Computed values

We ran PET-OMat-S (machine-learned potential) on Cu2Sb-type MnAlGe in P4/nmm (-3% uniaxial strain along [001]) and found that its mean atomic volume is 14.6 Å3/atom. Measurements on unstrained MnAlGe (P4/nmm) find a volume of 15.15 Å³/atom (diffraction).
When MnFePtNi9 in P4mm is calculated with PET-OMat-S (machine-learned potential), the mean atomic volume is 11.5 Å3/atom.
When ZrHfSi2 in Pmmm is calculated with PET-OMAD-S (machine-learned potential), the mean atomic volume is 17.3 Å3/atom.
When CaMg14Ta in P-6m2 is calculated with LDA, the mean atomic volume is 21.6 Å3/atom.
We ran PBEsol on NiCuIn3 in P3m1 (-0.5% uniaxial deformation along [1-100]) and found that its mean atomic volume is 17.9 Å3/atom.
When GaInNSb in P3m1 is calculated with rVV10, the mean atomic volume is 21.1 Å3/atom.
When SrCaHf2O6 in Imm2 is calculated with PBE+U, the mean atomic volume is 13.6 Å3/atom.
We ran PBE on příbramite (CuSbSe2) in Pnma (under biaxial strain of +2.4% in the (010) plane) and found that its mean atomic volume is 25.4 Å3/atom.
We ran PBE on Sr2ZrSi2O8 in P4bm and found that its mean atomic volume is 14.9 Å3/atom.
We ran MACE-MPA-0 (machine-learned potential) on TaW6N7 in R-3 and found that its mean atomic volume is 10.6 Å3/atom.
We ran MACE-MPA-0+D3(BJ) (machine-learned potential) on SnCSi2O8 in P3m1 and found that its mean atomic volume is 17.6 Å3/atom.
We ran PBE on BaSrTi2O6 in I4mm (under biaxial strain of -2.4% in the (001) plane) and found that its mean atomic volume is 12.8 Å3/atom.
We ran PBEsol on Sn2GeSi in R3m (at a pressure of 1 GPa) and found that its mean atomic volume is 27.2 Å3/atom.
We ran PBE on Pb2ZrHfO6 in P4mm (under biaxial strain of +0.5% in the (001) plane) and found that its mean atomic volume is 14.8 Å3/atom.
When NbPb2 in P6_222 is calculated with r2SCAN, the mean atomic volume is 23.2 Å3/atom.
When Sc4PtZn in C2/m is calculated with PBEsol, the mean atomic volume is 20.1 Å3/atom.
We ran PBEsol on B2CS in R3m (at a pressure of 3 GPa) and found that its mean atomic volume is 8.7 Å3/atom.
We ran rigid-ion Morse (force field) on SrAl2TiO6 in I-42m (remark: doubtful: it relaxed to a cell whose proportions differ from the given one's by over 8%) and found that its mean atomic volume is 10.5 Å3/atom.
We ran GFN1-xTB (tight binding) on Ir (under biaxial strain of -0.75% in the (111) plane) and found that its mean atomic volume is 15.1 Å3/atom. When unstrained Ir (Fm-3m) is measured, the volume is 14.15 Å³/atom (diffraction).
When MgCdF4 in Cmmm (-1.5% biaxial strain in the (010) plane) is calculated with LDA, the mean atomic volume is 12.4 Å3/atom.
We ran PBE on Li2In3Sn2Pb in Pmmm and found that its mean atomic volume is 24.9 Å3/atom.
When Mn2NiZnAl4 in Pmmm (under biaxial strain of -1.5% in the (001) plane) is calculated with SevenNet-0 (machine-learned potential), the mean atomic volume is 13.4 Å3/atom.
We ran LDA on Zn5S3Se2 in R3m and found that its mean atomic volume is 19.9 Å3/atom.
We ran PBEsol on CdSnO3 in C2/m (-1.2% biaxial strain in the (001) plane) and found that its mean atomic volume is 13.9 Å3/atom.
When FeCoPdMn in Pmmm is calculated with PBEsol, the mean atomic volume is 12.7 Å3/atom.
We ran WC on pyrite-type CdSe2 and found that its mean atomic volume is 24.2 Å3/atom.
When Li4CS6O in P31m is calculated with MACE-MPA-0 (machine-learned potential), the mean atomic volume is 16.7 Å3/atom.
We ran LDA on SnGeSSe in Pmc2_1 and found that its mean atomic volume is 22.3 Å3/atom.
We ran MACE-MPA-0 (machine-learned potential) on AlBNP in P3m1 and found that its mean atomic volume is 11.7 Å3/atom.
We ran PBEsol on SiO2 in C222_1 and found that its mean atomic volume is 13.5 Å3/atom. Measurements on it find a volume of 15.08 Å³/atom (diffraction).
We ran PBE on antifluorite Na2Se in Fm-3m (-1% uniaxial deformation along [001]) and found that its mean atomic volume is 26.5 Å3/atom. In the lab, unstrained Na2Se (Fm-3m) shows a volume of 26.31 Å³/atom (diffraction).
We ran PBE on ZrSi2 in I4/mmm and found that its mean atomic volume is 16.5 Å3/atom. In experiments on ZrSi2 (Cmcm), the volume is 16.79 Å³/atom (diffraction).